{"compound": "hexagonal WTa₂S₄Se₂", "space_group": "P6̄m2", "method": "r²SCAN+D3(BJ)", "average volume per atom [Å3/atom]": 20.3}
{"compound": "GdNbO4", "space_group": "C2/c", "system": "-2% uniaxial strain along [010]", "method": "PBEsol", "average volume per atom [Å3/atom]": 12.3}
{"compound": "orthorhombic TiSiC₂", "space_group": "Pmc2₁", "method": "PBEsol", "average volume per atom [Å3/atom]": 11.1}
{"compound": "monoclinic CoNi₂Ag₃Al₆", "space_group": "Pm", "method": "PBEsol", "average volume per atom [Å3/atom]": 13.7}
{"compound": "Zr3Ta4C7", "space_group": "R3m", "system": "-1.5% biaxial strain in the (0001) plane", "method": "MACE-MPA-0 (machine-learned potential)", "average volume per atom [Å3/atom]": 11.7}
{"compound": "brownmillerite-type Sr₂In₂O₅", "system": "under uniaxial strain of -0.5% in the [010] direction", "experiment": "unstrained Sr2In2O5 (Ima2): volume 15.46 Å³/atom (diffraction)", "method": "PBEsol", "average volume per atom [Å3/atom]": 15.3}
{"compound": "trigonal Rh₃Zn₂Sb", "space_group": "P3̄m1", "system": "under uniaxial strain of -0.8% in the [112̄0] direction", "method": "r2SCAN", "average volume per atom [Å3/atom]": 14.6}
{"compound": "trigonal CsKSn₂As₂", "space_group": "P3m1", "method": "r2SCAN", "average volume per atom [Å3/atom]": 33.9}
{"compound": "hexagonal Co₄PtNi", "space_group": "P6̄m2", "method": "PBEsol", "average volume per atom [Å3/atom]": 11.5}
{"compound": "hexagonal GeSe", "space_group": "P6₃/mmc", "experiment": "GeSe (Pnma): volume 22.91 Å³/atom (diffraction)", "method": "rev-vdW-DF2", "average volume per atom [Å3/atom]": 22.9}
{"compound": "orthorhombic LiCoN", "space_group": "Pmn2₁", "system": "under biaxial strain of +1.5% in the (010) plane", "method": "r2SCAN", "average volume per atom [Å3/atom]": 9.5}
{"compound": "tetragonal InAl₄N₂As₃", "space_group": "I4̄m2", "method": "r2SCAN", "average volume per atom [Å3/atom]": 17.7}
{"compound": "hexagonal VSi₂", "experiment": "volume 12.82 Å³/atom (diffraction)", "method": "PBEsol", "average volume per atom [Å3/atom]": 12.4}
{"compound": "cubic La₃Hg₃Bi₄", "space_group": "I4̄3d", "method": "PBEsol", "average volume per atom [Å3/atom]": 29.5}
{"compound": "trigonal PbHg₅S₄Se₂", "space_group": "P3m1", "method": "r2SCAN", "average volume per atom [Å3/atom]": 28.7}
{"compound": "cubic MnCo", "space_group": "Pm3̄m", "method": "PET-OMat-S (machine-learned potential)", "average volume per atom [Å3/atom]": 11.6}
{"compound": "hexagonal Sc₃As₂Se", "space_group": "P6₃/mmc", "system": "under uniaxial strain of +3% in the [0001] direction", "method": "PBEsol", "average volume per atom [Å3/atom]": 20.2}
{"compound": "trigonal MgCu₇S₅Se₃", "space_group": "P3m1", "method": "SevenNet-0 (machine-learned potential)", "average volume per atom [Å3/atom]": 19.4}
{"compound": "stannite-type Ag₂ZnSnS₄", "system": "under an applied pressure of 6 GPa", "method": "PET-OMAD-S (machine-learned potential)", "average volume per atom [Å3/atom]": 20.6}
{"compound": "rhombohedral CsSe₃Cl", "space_group": "R3m", "method": "MACE-MPA-0 (machine-learned potential)", "remark": "doubtful: it relaxed to a cell whose proportions differ from the given one's by over 8%", "average volume per atom [Å3/atom]": 44.9}
{"compound": "tetragonal ZrGeO₄", "space_group": "I4̄m2", "experiment": "ZrGeO4 (I41/a): volume 10.41 Å³/atom (diffraction)", "method": "HSE06", "average volume per atom [Å3/atom]": 12.3}
{"compound": "tetragonal MgLi₂SiTe₄", "space_group": "I4̄2m", "method": "AM05", "average volume per atom [Å3/atom]": 30.3}
{"compound": "monoclinic Fe₅Ni₂", "space_group": "C2/m", "method": "PBEsol", "average volume per atom [Å3/atom]": 11.0}
{"compound": "In7NP6", "space_group": "I-4m2", "method": "GFN1-xTB (tight binding)", "average volume per atom [Å3/atom]": 25.2}